ZrAgIn in P-6m2 by DFT (r2SCAN) → calculated E_g 0.00 eV
calcium gallogermanate (Ca3Ga2Ge4O14) in C2 by DD-r2SCANH with spin-orbit coupling → calculated E_g 6.67 eV
Rb2PbO2 in P-1 by DFT (r2SCAN) → calculated E_g 2.17 eV
In2S3 in R-3c by hybrid DFT (HSE06) → calculated E_g 1.40 eV; vs measured: In2S3 (β, I41/amd): band gap 2.0 eV (direct)
Hf2Ge in I4/mcm by DFT (PBEsol) → calculated E_g 0.00 eV; vs measured: band gap 0 eV (metallic, no gap)
RaCa7Nb8O24(O2)4 in P1 by G0W0 with spin-orbit coupling → calculated E_g 5.12 eV
Ag8BiZn16Ga7S32 in I-42m by r2SCANh → calculated E_g 2.11 eV
KNaNdNbO5 in P4/nmm by hybrid DFT (HSE06) (remark: 4f levels left out) → calculated E_g 4.89 eV
Ca4Ag3Zn in Pmm2 by r2SCAN+rVV10 → calculated E_g 0.00 eV
In11Sb3O24 in P1 by hybrid DFT (HSE06) → calculated E_g 2.65 eV
Nd2TeS2 in P-3m1, start: r²SCAN by GW (G0W0 from r2SCAN) (remark: 4f levels left out) → calculated E_g 2.91 eV
BiSc17Ir6O36 in P1 by r2SCANh → calculated E_g 3.32 eV
Sc3AgN in Imma by DFT (r2SCAN) → calculated E_g 0.00 eV
Ag2CdGeSe3S in Cm by HSE06+D3 → calculated E_g 1.12 eV
Cu2GaAlSe2S2 in C2 by DD-RSH-CAM with spin-orbit coupling → calculated E_g 2.81 eV
Tl3InS2 in P31m by hybrid DFT (HSE06) → calculated E_g 0.77 eV
Fe2TiO5 in Cmcm by hybrid DFT (HSE06) → calculated E_g 3.56 eV; vs measured: band gap 2.3 eV (pseudobrookite)
Cs2MnS2 in Ibam by hybrid DFT (HSE06) → calculated E_g 3.40 eV
Sr2SbCl in R-3m by hybrid DFT (HSE06) → calculated E_g 1.62 eV
Ba2AgO2Cl2 in I4/mmm by r2SCAN+rVV10 → calculated E_g 0.00 eV
CaCrO4 in I41/amd by hybrid DFT (HSE06) → calculated E_g 3.69 eV
MgHg2CdSe4 in I-42m by evGW0 → calculated E_g 1.40 eV
Li2CdSnSe4 in Pna2_1 by hybrid DFT (HSE06) → calculated E_g 2.51 eV; vs measured: band gap 2.2 eV (powder, diffuse reflectance)
TeSe in P3_121 by hybrid DFT (HSE06) → calculated E_g 1.02 eV; vs measured: Se0.5Te0.5 (alloy, P3121): optical gap 0.75 eV (approximate, nominal composition, optical absorption)
Co7Ge8NbTe8 in P1 by hybrid DFT (HSE06) → calculated E_g 0.66 eV
KSbSe2 in P-1 by an optimally tuned hybrid with spin-orbit coupling → calculated E_g 2.39 eV
Zn4TeSe2S in I-42m by hybrid DFT (HSE06) → calculated E_g 2.33 eV
CuGaGeTe4 in I-4 by DFT (r2SCAN) → calculated E_g 0.46 eV
Hg8Cd7TiO16 in C2/m by hybrid DFT (HSE06) → calculated E_g 0.99 eV
Ru3Al2Ge4 in Cmcm by hybrid DFT (HSE06) → calculated E_g 0.00 eV
Ti4VSiSb2 in I4/mcm by r2SCAN+rVV10 → calculated E_g 0.00 eV
AgMg2InSe4 in Pmn2_1 by hybrid DFT (HSE06) → calculated E_g 2.23 eV